Computed values

optB86b-vdW run on Ca2NiPdZn (Imm2) finished: theoretical energy band gap = 0.00 eV
HSE run on Ni2CuAl (I4/mmm) finished: theoretical energy band gap = 0.00 eV
HSE12s run on Al3As3InP (Pmm2) finished: theoretical energy band gap = 1.89 eV
AM05 run on Zn4OTe3 (P-43m), +3% biaxial strain in the (001) plane finished: theoretical energy band gap = 0.00 eV
DFT-LDA run on CdI2-type HfSe2 finished: theoretical energy band gap = 0.37 eV [experiment: band gap = 1.1 eV]
PBE0 run on CsGeI6Sb (P312), at 1 GPa finished: theoretical energy band gap = 3.67 eV
HSE run on Sr4Mn4Sn3Ge (I4mm) (remark: not the ground state) finished: theoretical energy band gap = 0.00 eV
HISS run on CoFCl (P21/m) finished: theoretical energy band gap = 5.55 eV
PBE0-1/3 run on Br6IrKRb2 (Fm-3m) finished: theoretical energy band gap = 4.58 eV
r²SCAN run on HfMo2N (P4/nmm) finished: theoretical energy band gap = 0.00 eV
optB86b-vdW run on CaCuGaSr (R3m) finished: theoretical energy band gap = 0.00 eV
mBJ run on Ga4Sb2SnTe (I-42m) finished: theoretical energy band gap = 0.71 eV